## kieserite-type H2MgO5Se in C2/c
HSE06@PBE results
computed widest gap near the Fermi level: 5.746 eV
computed gap between filled and empty levels: 5.746 eV

## C4KY in C2/m
HSEsol results
computed band gap: 3.42 eV

## Sr2CuO3 in Immm, (001) surface, 6.3 Å film
PBEsol results
work function: 2.11 eV

## As2Ga2InP in P3m1, substitutional Se on the As site (Se_As) (next to 1 Ga and 3 In), doped with 25% selenium
PBEsol results
remark: doubtful
net spin moment of the cell: 0.205 μB
largest spin moment on one atom: 0.030 μB

## Nb2O5 in Pmmn, (100) surface, 9.5 Å film
PBEsol results
computed band gap: 2.01 eV
experiment: bulk Nb2O5 (phase not stated): band gap 3.49 eV

## PtS4Sn in P2/m, 2D sheet, 1 ML
LDA results
mean electron mass: 0.51 electron masses

## C2VZr in P4/mmm, neutral missing C atom (Va_C) (next to 2 V and 4 Zr), biaxial ε_∥ = +1.5% on (001), 32 atoms/cell
r2SCAN results
density of states within about 0.4 eV of the Fermi level: 0.425 states/eV per atom

## PtSn4(001) in Ccce, 6.4 Å thick film
PBEsol results
work function: 4.26 eV
experiment: PtSn4 (orthorhombic PtSn4, Ccce): work function 4.7 eV (film, (010) face, photoemission secondary electron cut-off)

## α-NaFeO2-type HfN2Sr in R-3m, neutral missing Hf atom (V_Hf), supercell size: 28 atoms
r2SCAN results
remark: doubtful: the moment doesn't fit the electron count, so bands are partly filled on this k-mesh
net spin moment of the cell: 3.549 μB
largest spin moment on one atom: 0.341 μB

## B2CTe in P3m1, 2D sheet, 2-layer
rev-vdW-DF2 results
density of states within about 0.2 eV of the Fermi level: 0.279 states/eV per atom

## ilmenite cadmium metastannate(0001), 5.0 Å thick film
PBE+D3 results
remark: doubtful: it includes the strain energy of another functional's geometry
surface energy: 0.85 J/m²

## GaN2OP(010) in Cm, 8.8 Å thick film
PBEsol results
mean distance to the nearest neighbour: 1.636 Å
distance between the film's outermost nuclei: 9.107 Å
shortest distance between two atoms: 1.531 Å

## magnesium silicon nitride in R3m, substitutional C on the N site (C_N) (4-fold site), doped with 12.5% carbon
RPBE results
net spin moment of the cell: 1 μB
largest spin moment on one atom: 0.518 μB

## MnP-type NiSi in Pnma, (100) surface, 10.4 Å film
PBE results
density of states within about 0.2 eV of the Fermi level: 0.401 states/eV per atom

## C54 titanium digermanide(010) in Fddd, 10.7 Å thick film
PBEsol results
mean distance to the nearest neighbour: 2.596 Å
distance between the film's outermost nuclei: 9.744 Å
shortest distance between two atoms: 2.552 Å

## Ta2AsP in Imm2
r2SCAN results
density of states within about 0.2 eV of the Fermi level: 0.122 states/eV per atom

## magnesium plumbide(111) in Fm-3m, 4.0 Å thick film
PBEsol results
electron affinity: 3.54 eV

## SnSi3O8 in Immm, neutral Si vacancy (site 1 of 2), 36-atom cell
LDA results
remark: doubtful: the moment doesn't fit the electron count, so bands are partly filled on this k-mesh
net spin moment of the cell: 3.789 μB
largest spin moment on one atom: 0.351 μB

## SSeZr in P3m1
PBE+D3(BJ) results
computed smallest direct gap: 1.207 eV

## Mo7W in Im-3m
rSCAN results
density of states within about 0.4 eV of the Fermi level: 0.595 states/eV per atom

## B2Ga3InP6 in C2
PBEsol results
energy of formation: -0.25 eV per atom

## NiPtSi2(010) in Pmc21, 22.9 Å thick film
r2SCAN results
density of states within about 0.2 eV of the Fermi level: 0.361 states/eV per atom

## Zn6WTeN8 in Pm, C substituting for N (site 3 of 6), 12.5% C
rSCAN results
computed widest gap near the Fermi level: 1.447 eV
computed gap between filled and empty levels: 0.000 eV

## α-chromium, substitutional Ti atom (Ti_Cr), doped with 12.5% titanium
PBE results
density of states within about 0.4 eV of the Fermi level: 0.714 states/eV per atom